First-principles data

| Crystal | Space group | System | observed | Theory | Remark | Result |
|---|---|---|---|---|---|---|
| BiSbAs$_{2}$ | R3m | - | - | rVV10 | doubtful | mean Fermi velocity 4.897 10⁵ m/s |
| scheelite-type LuVO4 | I41/a | -1.2% biaxial strain in the (110) plane | unstrained LuVO4 (I41/amd): volume = 12.80 Å³/atom (298 K, diffraction) | SevenNet-0 (machine-learned potential) | - | volume 11.5 Å³ per atom |
| NaTlZnS$_{2}$ | C2/m | - | - | PET-OMAD-S+D3(BJ) (machine-learned potential) | without LO-TO splitting | highest zone-center phonon frequency 289 cm⁻¹ |
| Hf$_{2}$Ge | I4/mcm | applied [001]–[110] shear of +4.5% | - | PET-OMAD-S (machine-learned potential) | - | lowest optical phonon at the zone centre (negative if imaginary) 81.36 cm⁻¹ |